Computed values

LAK run on filled skutterudite CeFe4P12 (space group #204) finished: computed band gap = 0.00 eV [experimental value: band gap = 0.1 eV (filled skutterudite, NMR)]
r²SCAN+rVV10 run on AlB2-type zirconium diboride finished: formation enthalpy = -1.08 eV per atom [experimental value: formation enthalpy = -320.6 kJ/mol (298 K)]
HSE06 run on tetragonal zinc fluoride finished: formation enthalpy = -2.50 eV per atom [experimental value: formation enthalpy = -764 kJ/mol (tetragonal)]
r²SCANh run on barium indium oxide BaIn2O4 (space group #14) finished: computed band gap = 2.66 eV [experimental value: band gap = 2.8 eV (monoclinic, powder, diffuse reflectance)]
PBEsol run on trigonal magnesium bismuthide finished: atomic volume = 27.6 Å³ per atom
PBE run on Ag2NbP2S8 (space group #62) finished: formation enthalpy = -0.39 eV per atom
r²SCAN+rVV10 run on monoclinic gallium oxide finished: cohesive energy = 5.07 eV per atom [experimental value: cohesive energy = 4.94 eV per atom (heats of formation)]
r²SCAN+D3 run on ThSi2-type barium digermanide (space group #141) finished: atomic volume = 27.6 Å³ per atom [experimental value: volume = 27.93 Å³/atom (diffraction)]
PBE, Reuss's bound, as under hydrostatic pressure run on Ca2N (space group R-3m) finished: incompressibility = 32 GPa [experimental value: bulk modulus = 45 GPa (synchrotron powder XRD in a diamond-anvil cell at room temperature)]
r²SCAN+rVV10 run on CaB3O3(OH)5·4H2O (space group P21/c) finished: computed minimum vertical gap between the valence and conduction bands = 5.62 eV
r²SCAN+D4 run on CsCuZrS3 (space group Cmcm) finished: atomic volume = 23.8 Å³ per atom
HSE06 run on beta-GaS (space group P63/mmc) finished: computed minimum vertical gap between the valence and conduction bands = 3.05 eV [experimental value: smallest direct gap = 2.8 eV (298 K, approximate one-photon absorption edge)]
HSE06 run on monoclinic lanthanum phosphate, on the r2SCAN structure finished: computed minimum vertical gap between the valence and conduction bands = 7.60 eV [experimental value: band gap = 8.7 eV]
B3LYP run on intermetallic GdPd (space group #63) finished: total magnetic moment per atom = 3.62 μB/atom
PBEsol run on AlB2-type niobium diboride (space group #191) finished: formation enthalpy = -0.79 eV per atom [experimental value: formation enthalpy = -246.9 kJ/mol (hexagonal)]
HISS run on rocksalt vanadium monoxide (space group #225), on the r2SCAN+U structure finished: computed minimum vertical gap between the valence and conduction bands = 4.98 eV
PBE+D3 run on AsSe2Tl (space group #14) finished: computed minimum vertical gap between the valence and conduction bands = 0.84 eV
HSE06+D3 run on SmScO3 (space group Pnma) finished: ε_s = 21.4 [experimental value: static permittivity = 18 (perovskite, single crystal)]
LAK run on spinel CuRh2S4 (space group Fd-3m) finished: total magnetic moment per atom = 0.00 μB/atom
HSE06 run on zincblende aluminum nitride finished: atomic volume = 10.4 Å³ per atom [experimental value: AlN (P63mc): volume = 10.43 Å³/atom (diffraction)]
PBE run on A15 AuTi3 finished: atomic volume = 16.7 Å³ per atom [experimental value: volume = 16.54 Å³/atom (diffraction)]
revTPSS run on xenotime YPO4 (space group I41/amd) finished: formation enthalpy = -3.07 eV per atom
BLYP run on titanium oxybromide (space group #59) (remark: it relaxed far from the starting structure) finished: length of lattice vector a = 3.565 Å, lattice constant b = 3.864 Å, c-axis length = 14.853 Å [experimental value: a = 3.485 Å (short in-plane axis, on the paper's own axes)]
AM05 run on CaZn2N2 (space group P-3m1) finished: atomic volume = 12.1 Å³ per atom